DFT results

rock-salt sodium fluoride, -1% uniaxial strain along [110]
functional: GW (G0W0@PBE)
calculated VBM–CBM gap: 10.38 eV
experiment: unstrained NaF (Fm-3m): band gap = 11.5 eV

KZn4BiO3 (P-6m2, #187)
functional: MACE-MPA-0 (machine-learned potential)
average volume per atom: 19.3 Å3/atom

MnFeCr4O8 (Imm2, #44)
functional: r²SCAN
calculated gap between occupied and unoccupied bands at the sampled k-points (may overestimate the band gap, reported as 0 below 0.1 eV): 0.57 eV

orthorhombic cesium lead trichloride (Pnma, #62), on the lattice of CsPbBr3
functional: PBE0@PBE
calculated smallest valence-to-conduction band gap at the same k-point: 5.236 eV